r²SCAN gives Nb7Au [P4/mmm] (at 4 GPa) a change in volume of -2.084 %.
GGA-PBEsol predicts that FeB-type TiSi (+0.5% biaxial strain in the (001) plane) has a volume of 15 Å³/atom.
M08-HX predicts that cubic Rb2LiScF6 [Fm-3m] has a theoretical band gap of 12.6 eV.
LDA predicts that MgPt2Al [P4/mmm] has an energy of formation of -1.0 eV/atom.
SCAN predicts that hexagonal ordered ScTe0.5S0.5 [P6_3/mmc] (-2.4% biaxial strain in the (0001) plane) has a volume of 20 Å³/atom.
As measured, SiO2 (P42/mnm) at ambient pressure has an optical gap of 8.75 eV (single crystal, 290 K, optical absorption threshold). SCAN+rVV10 gives SiO2 [Ibam] (at 6 GPa) a theoretical smallest direct gap of 6.210 eV.
OFR2 gives MgH4O2I2 [C2/m] a volume of 19 Å³/atom.
HSE predicts that tetragonal TaWPd2 [P4mm] has a volume of 16 Å³/atom.
TM gives cubic ordered Ba0.75Sr0.25O [Pm-3m] a volume of 20 Å³/atom.
HSE gives Sr3InO [Pm-3m] (remark: without LO-TO splitting) a top optical phonon of 219 cm-1.
GGA-PBEsol gives Ba3La [I4/mmm] an elastic Debye temperature of 121.0 K.
r²SCAN+SOC gives hexagonal ordered W0.75Mo0.25Se2 [P-6m2] a theoretical band gap of 1.0 eV.
r²SCAN gives tetragonal Hf3Zr3Rh4Cu2 [I4/mmm] an energy of formation of -0.6 eV/atom.
GGA-PBEsol gives monoclinic Mo2InGaO6 [Pm] a lowest optical phonon at the zone centre (negative if imaginary) of 26.99 cm⁻¹.
When SiP (Cmc21) at ambient pressure is measured, the highest zone-centre phonon is 554 cm⁻¹ (polarised Raman). rev-vdW-DF2 gives rhombohedral SiP [R-3m] (at 1.5 GPa) (remark: without LO-TO splitting) a top optical phonon of 549 cm-1.
GGA-PBEsol gives tetragonal LaNaOTe [P4/nmm] a mean electron mass of 1.27 m_e.